As measured, NbP (I41md) has a bulk modulus of 207 GPa (synchrotron XRD in a diamond anvil cell). Calculations on NbP (niobium phosphide) in P6_3/mmc (initially wurtzite) with DFT-PBEsol yield a bulk modulus K of 147 GPa.

With DFT (r2SCAN), we obtain for ordered ZnS0.5Se0.5 in P3m1 (remark: doubtful: it includes the strain energy of another functional's geometry) an E_f of -0.9 eV/atom.

With DFT-PBE, we obtain for Sb2AlP2As in P3m1 (on the lattice of In2AlP2As) an electronic density of states near the Fermi level (within about 0.2 eV) of 0.398 states/eV per atom.

With DFT-PBEsol, we obtain for ordered In0.5Ga0.5Sb in P3m1 ((10-10) plane strained biaxially by -2%) a c-axis lattice parameter of 7.204 Å, a ρ_calc of 5.772 g/cm^3, an average nearest-neighbor distance ⟨d_NN⟩ of 2.671 Å, a shortest Ga nearest-neighbour distance of 2.627 Å, a first-shell Ga bond distance (max.) of 2.699 Å and a lattice strain perpendicular to the (10-10) planes of 1.511 %.

Calculations on alpha-tin selenide (shear strain of +2.25% between the [001] and [100] directions) with rev-vdW-DF2 yield an average nearest-neighbor distance ⟨d_NN⟩ of 2.780 Å, a shortest Se nearest-neighbour distance of 2.777 Å and a first-shell Se bond distance (max.) of 2.827 Å.

Calculations on ordered Sn0.5Ge0.5Pb6 in R3m with DFT-PBEsol yield an electronic density of states near the Fermi level (within about 0.4 eV) of 0.299 states/eV per atom.

With rigid-ion Morse (force field), we obtain for layered alpha-lithium aluminate (+1% equibiaxial strain in (0001), other strain components zero) (remark: without LO-TO splitting) an ω_max(Γ) of 832 cm-1.

With PBE+D3(BJ), we obtain for ordered In0.8Ga0.2P0.4Sb0.6 in R3m (remark: doubtful) a G_VRH of 18.79 GPa, a Hill-averaged Young's modulus of 50.27 GPa, a Voigt-Reuss-Hill Poisson ratio ν_VRH of 0.337, an empirically estimated Vickers hardness of 2.838 GPa, a speed of sound (longitudinal, polycrystalline) of 3.815 km s⁻¹ and a transverse wave speed c_T in a polycrystalline solid of 1.891 km s⁻¹.

With MACE-MPA-0 (machine-learned potential), we obtain for a sheet of MoTe2 (-1% biaxial strain in its plane) a lowest zone-center optical phonon frequency (negative if imaginary) of 110.3 cm-1.

Calculations on SrAu2 in P6/mmm with DFT-PBE yield a cell parameter a of 4.800 Å, a c-axis lattice parameter of 3.938 Å, a ρ_calc of 10.18 g/cm^3, an average nearest-neighbor distance ⟨d_NN⟩ of 2.980 Å, a shortest Au nearest-neighbour distance of 2.771 Å and a first-shell Au bond distance (max.) of 2.771 Å.

With DFT-PBE, we obtain for BaAl2ZrO6 in R32 a cell parameter a of 5.401 Å, a c-axis lattice parameter of 13.31 Å, a ρ_calc of 5.606 g/cm^3 and an average nearest-neighbor distance ⟨d_NN⟩ of 2.017 Å.

Experimentally, Ta (P-421m) has a volume of 18.44 Å³/atom (295 K, diffraction). With DFT-PBEsol, we obtain for hexagonal close-packed tantalum an atomic volume of 18 Å3/atom.

With SevenNet-l3i5 (machine-learned potential), we obtain for Pb2TaSnO6 in P4/mmm a lowest zone-center optical phonon frequency (negative if imaginary) of -114.8 cm-1.

With PET-OMAD-S (machine-learned potential), we obtain for Mg2ZnO3 in C2/m an atomic volume of 9 Å3/atom.

Calculations on BiInH6 in P4/mmm (P4/mmm order with 67% unlike pairs) with DFT-PBEsol yield a ρ_calc of 4.288 g/cm^3 and an average nearest-neighbor distance ⟨d_NN⟩ of 1.955 Å.

With hybrid DFT (HSE06), we obtain for an atomically thin sheet of ordered W0.5Mo0.5S2 (remark: doubtful: the step to a band edge, which was taken from another method's bands, may not hold here) a calculated bandgap energy of 0.2 eV.

With DFT-PBEsol, we obtain for Ga2Al2B3As7 in I-4m2 an atomic volume of 19 Å3/atom.

With PBE+D3(BJ), we obtain for InGaS2 in P-6m2 (at 1 GPa) an atomic volume of 23 Å3/atom.

Calculations on Ti2VPtGe4 in Pm (at p = 4 GPa) with DFT-PBEsol yield a calculated bandgap energy of 0.0 eV.

Calculations on alpha-ZrSi in Pnma (on the lattice of ZrGe) with DFT (LDA) yield an electronic density of states near the Fermi level (within about 0.2 eV) of 0.262 states/eV per atom.

With DFT-PBE, we obtain for LiTlSnSb2 in P-4m2 an atomic volume of 36 Å3/atom.

When MoSeS (P3m1) is measured, the band gap is 1.96 eV (film, 1 layer, 13 K, scanning tunnelling spectroscopy). Calculations on MoSeS (molybdenum sulfide selenide) in P-3m1 (ε_[11-20] = -1%, uniaxial) with GFN1-xTB (tight binding) (remark: doubtful: it relaxed to a cell whose proportions differ from the given one's by over 8%) yield a calculated bandgap energy of 0.5 eV.

Calculations on Al2Ru in Fm-3m with rSCAN yield an atomic volume of 16 Å3/atom.

With DFT (r2SCAN), we obtain for RuCo2NiSi8 in R3m (ε_[11-20] = -4.5%, uniaxial) a cell parameter a of 3.812 Å, a c-axis lattice parameter of 38.66 Å, a ρ_calc of 5.346 g/cm^3, an average nearest-neighbor distance ⟨d_NN⟩ of 2.289 Å, a shortest Si nearest-neighbour distance of 2.237 Å and a first-shell Si bond distance (max.) of 2.892 Å.